First-principles data

| Formula | Symmetry | Case | Theory | Remark | Result | experiment |
|---|---|---|---|---|---|---|
| Ga2Al4PAs5 | No. 156 | +2.4% [0001]/[1-100] shear strain | PBEsol | - | calculated E_g 1.0 eV | - |
| SnCdSeTe | No. 129 | - | rev-vdW-DF2 | - | formation energy from the elements -0.4 eV per atom | - |
| nitratine (nitrate of soda) | No. 167 | at p = 8 GPa | PBEsol | - | mean atomic volume 10 Å3/atom | NaNO3 (R-3c) at ambient pressure: volume 12.48 Å³/atom (293 K, diffraction) |
| Mg4VN4 | No. 215 | biaxially strained by +1.2% in the (001) plane | PBE | - | net magnetic moment μ 0.1 μ_B/atom | - |
| Ta2NbN3 | No. 189 | +4.5% [1-100]/[11-20] shear strain | WC | - | near-Fermi-level density of states (DOS, window half-width ≈ 0.2 eV) 0.131 states/eV per atom | - |
| ordered MoSe1.5S0.5 | - | sheet | MACE-MPA-0 (machine-learned potential) | - | formation energy from the elements -0.7 eV per atom | - |
| LuInGa2O6 | R3 | - | PBEsol | doubtful | orientationally averaged effective hole mass (harmonic average) 2.586 m_e | - |
| ordered Hf0.875Zr0.125C | No. 12 | at p = 2.5 GPa | LDA | - | calculated E_g 0.0 eV | - |
| rhombohedral barium metatitanate | - | biaxially strained by -2% in the (0001) plane | MACE-MPA-0 (machine-learned potential) | - | mean atomic volume 13 Å3/atom | unstrained BaTiO3 (R3m): volume 12.83 Å³/atom (diffraction) |
| ordered InP0.5As0.5 | No. 115 | biaxially strained by +0.75% in the (001) plane | PET-OMat-S (machine-learned potential) | - | lowest zone-center optical phonon frequency (negative if imaginary) 59.82 cm⁻¹ | - |
| KGeAsI2 | No. 187 | at p = 1.5 GPa | LDA | - | calculated E_g 0.0 eV | - |
| Ag3CuAl8 | No. 21 | biaxially strained by +1.6% in the (001) plane | PBE | - | mean atomic volume 17 Å3/atom | - |
| PbSi2C3 | No. 156 | - | PBE | - | calculated minimum direct band gap 0.840 eV | - |
| NiZnSn2 | No. 164 | biaxially strained by -2% in the (0001) plane | SevenNet-l3i5 (machine-learned potential) | - | E_strained − E_unstrained 5.435 meV per atom; mean biaxial stress (tension positive) -2.211 GPa | - |
| SnGeSi2O8 | No. 44 | +2% (010) biaxial strain, out-of-plane dimension fixed | SevenNet-0 (machine-learned potential) | - | E_strained − E_unstrained 15.02 meV per atom; mean biaxial stress (tension positive) 11.94 GPa | - |
| PbAl2ZrO6 | No. 123 | - | PBE0@PBE | - | calculated minimum direct band gap 4.748 eV | - |
| cubic perovskite strontium hafnium oxide | - | at p = 8 GPa | HSE06@PBE | - | calculated E_g 5.6 eV | SrHfO3 (cubic perovskite, Pm-3m) at ambient pressure: band gap 6.1 eV |
| LiZn4PBi2 | P4/mmm | at 4.5 GPa | PBE | - | mean atomic volume 25 Å3/atom | - |
| WReS4 | No. 164 | - | SCAN | doubtful | near-Fermi-level density of states (DOS, window half-width ≈ 0.4 eV) 0.413 states/eV per atom | - |
| MnCo | No. 221 | +3% (111) biaxial strain, out-of-plane dimension fixed | PBEsol | - | near-Fermi-level density of states (DOS, window half-width ≈ 0.2 eV) 0.923 states/eV per atom; mean Fermi speed 2.922 10⁵ m/s; near-E_F spin polarization 82.06 %; maximum site-projected spin moment 2.832 μB; E_strained − E_unstrained 30.17 meV per atom; mean biaxial stress (tension positive) 13.73 GPa | - |
| Pb2Zr2N3Br3 | No. 47 | with the lattice vectors of Pb2Zr2N3Cl3 | PBE | - | avg. NN distance r_NN 2.462 Å; average first-shell bond length around the Br site 3.005 Å | - |
| 2H-copper aluminum dioxide | - | - | PBE | - | lowest zone-center optical phonon frequency (negative if imaginary) 72.17 cm⁻¹; average high-frequency dielectric constant 5.511; orientationally averaged refractive index in the long-wavelength limit 2.348; n_e − n_o -0.308 | CuAlO2 (R-3m): electronic permittivity 3.6 (single crystal, along c, refractive index from interference fringes) |
| CsCl-type VMn | - | - | WC | doubtful | near-Fermi-level density of states (DOS, window half-width ≈ 0.2 eV) 0.360 states/eV per atom | - |
| V3CN2 | No. 155 | - | MACE-MPA-0 (machine-learned potential) | - | G_H 133.5 GPa; Hill-averaged Young's modulus 352.8 GPa; C11 526.4 GPa; C12 222.0 GPa; C13 203.8 GPa; C33 655.4 GPa | - |
| PbRuO3 | Pm-3m | - | PBEsol | - | mean atomic volume 12 Å3/atom | - |
| TaSbO5 | No. 6 | +1.6% (100) biaxial strain, out-of-plane dimension fixed | PBE | - | effective mass of electrons 0.46 m_e | - |
| Nowotny–Juza lithium zinc phosphide | - | -0.5% [001] uniaxial strain | PBEsol | doubtful | average strain perpendicular to the loading direction 0.101 % | - |
| indium monoantimonide (InSb) | - | biaxially strained by -1.5% in the (001) plane | PET-OMat-S (machine-learned potential) | - | E_strained − E_unstrained 2.499 meV per atom; mean biaxial stress (tension positive) -0.741 GPa | - |
| ε-titanium(II) hydride | - | - | PBE | - | near-Fermi-level density of states (DOS, window half-width ≈ 0.2 eV) 0.450 states/eV per atom | - |
| CrCS | Pmn21 | +1.6% biaxial strain in the (001) plane | LDA | - | mean atomic volume 11 Å3/atom | - |
| RbAu3AsI | No. 156 | - | PBEsol | - | mean atomic volume 31 Å3/atom | - |
| ordered Sn0.5Si0.5O2 | No. 65 | biaxially strained by -0.5% in the (001) plane | PBE | - | calculated minimum direct band gap 2.250 eV | - |